Calculated properties

According to r2SCAN, ordered Mg$_{0.5}$Zn$_{0.5}$O (P3m1) (remark: without LO-TO splitting) has a top optical phonon of 541 cm-1. At the WC level, Si$_3$C$_5$ (P$\bar{4}$3m) ((001)-plane biaxial strain: -2.25%, cell clamped out of plane) shows a lowest optical phonon at the zone centre (negative if imaginary) of 378.1 cm⁻¹. According to PBE+D3(BJ), Zn3S2Se (P3m1) (-1.5% biaxial strain in the (0001) plane) has an energy relative to the unstrained cell of 3.658 meV/atom and a mean in-plane stress, positive in tension of -2.033 GPa. At the PBE+U level, Sr$_2$CrAl$_3$O$_8$ (P2$_1$) shows a largest spin moment on one atom of 2.850 μB. At the PBE level, LiAlO2 (P41212) (+1% biaxial strain in the (001) plane) shows a hole mass (harmonic mean over directions) of 2.529 m_e. According to PBEsol, PbAl$_2$TiO$_6$ (P4/mmm) has a volume of 10.0 Å³/atom. At the MACE-MPA-0 (machine-learned potential) level, ordered Sn$_{0.75}$Ge$_{0.25}$O$_2$ (Cmmm) shows an energy relative to the Immm order of -4.346 meV/atom. According to TPSS, WMoP3As (Cm) (remark: doubtful: it includes the strain energy of another functional's geometry) has an energy of formation of -0.37 eV/atom. According to PBEsol, ordered GaAs$_{0.75}$Sb$_{0.25}$ (R3m) (under biaxial strain of -0.8% in the (0001) plane) has an energy relative to the unstrained cell of 1.557 meV/atom and a mean in-plane stress, positive in tension of -1.170 GPa. At the SevenNet-0 (machine-learned potential) level, CdHg$_5$S$_6$ (P1) (remark: without LO-TO splitting) shows a top optical phonon of 339 cm-1. At the SCAN level, Ca2PH (P-6m2) (at 6 GPa) shows a calculated band gap of 1.66 eV. At the PBEsol level, NdNiPdAl3 (P63/mmc) shows a volume of 16.9 Å³/atom. At the PBEsol level, KLaZr2O6 (P4/mmm) shows a mean electron mass of 0.55 m_e. At the PBEsol level, an ultrathin sheet of MoSTe (uniaxial strain of -2% parallel to the shortest primitive vector) shows an energy relative to the unstrained cell of 4.660 meV/atom and a uniaxial stress, positive in tension of -2.409 N/m. At the PET-OMat-S (machine-learned potential) level, SnSi4C5 (R3m) (+2% biaxial strain in the (10-10) plane, other dimensions held) shows an energy relative to the unstrained cell of 13.11 meV/atom and a mean in-plane stress, positive in tension of 8.752 GPa. At the GLLB-SC level, Ga4Al4P7As (P3m1) (+1% uniaxial strain along [0001], other dimensions held) shows a mean electron mass of 0.33 m_e. At the r2SCAN level, fluorite hafnium(II) hydride shows a density of states within about 0.2 eV of the Fermi level of 0.390 states/eV per atom and a mean Fermi velocity of 2.918 10⁵ m/s. At the PET-OMat-S (machine-learned potential) level, GaBSb$_2$ (P3m1) shows a volume of 23.8 Å³/atom. According to SevenNet-l3i5 (machine-learned potential), MgCdZn$_2$O$_4$ (Pm) (under biaxial strain of -1.6% in the (001) plane) has a volume of 13.2 Å³/atom. At the PBEsol level, LaCrGe$_3$ (P6$_3$/mmc) (ferromagnetic (0001) sheets with alternating magnetization) shows a density of states within about 0.2 eV of the Fermi level of 0.630 states/eV per atom and a largest spin moment on one atom of 1.827 μB. Experimentally, LaCrGe3 (P63/mmc) has an ordered moment of 1.22 μB (for Cr, by neutron diffraction). According to PBEsol, Mg5In3 (P3m1) has a density of states within about 0.2 eV of the Fermi level of 0.427 states/eV per atom. According to rigid-ion Morse (force field), SnSi3O8 (Pmmm) (-1% biaxial strain in the (001) plane) has an energy relative to the unstrained cell of 4.068 meV/atom and a mean in-plane stress, positive in tension of -7.210 GPa. According to optB86b-vdW, ordered Sn$_{0.625}$Ge$_{0.375}$ (P$\bar{4}$3m) has a density of states within about 0.2 eV of the Fermi level of 0.061 states/eV per atom. At the PBE+U level, TiVO$_4$ (I$\bar{4}$m2) shows a net moment of 0.17 μB/atom. According to PBEsol, an ultrathin sheet of Re$_3$Te$_2$Se$_2$Br (biaxial in-plane strain ε = +1.5%) has a calculated smallest direct gap of 1.085 eV. According to LDA, Hf4Nb (P-3m1) (at 0.5 GPa) has a density of states within about 0.2 eV of the Fermi level of 0.916 states/eV per atom. According to PBEsol, ordered NbAs$_{0.25}$P$_{0.75}$ (Pmm2) (+1.5% uniaxial strain parallel to [010]) has an energy relative to the unstrained cell of 2.544 meV/atom and a uniaxial stress, positive in tension of 3.514 GPa. At the MACE-MPA-0+D3(BJ) (machine-learned potential) level, LuGa2AlO6 (R3) (remark: without LO-TO splitting) shows a top optical phonon of 667 cm-1. According to r2SCAN, LuHf$_2$Zr (Pmm2) has a transverse speed of sound in a polycrystal of 2.287 km/s and an elastic Debye temperature of 262.3 K. According to rVV10, CuSnO$_2$ (P4/nmm) has a volume of 15.2 Å³/atom. According to PBEsol, cubic SrRuO3 (Pm-3m) (at 6 GPa) (remark: not the ground state) has a net moment of 0.24 μB/atom. Experimentally, SrRuO3 (orthorhombic perovskite, Pnma) at ambient pressure has a saturation moment per atom of 0.28 μB. At the PBE level, Pb2RuSnO6 (P4/mmm) shows a net moment of 0.15 μB/atom.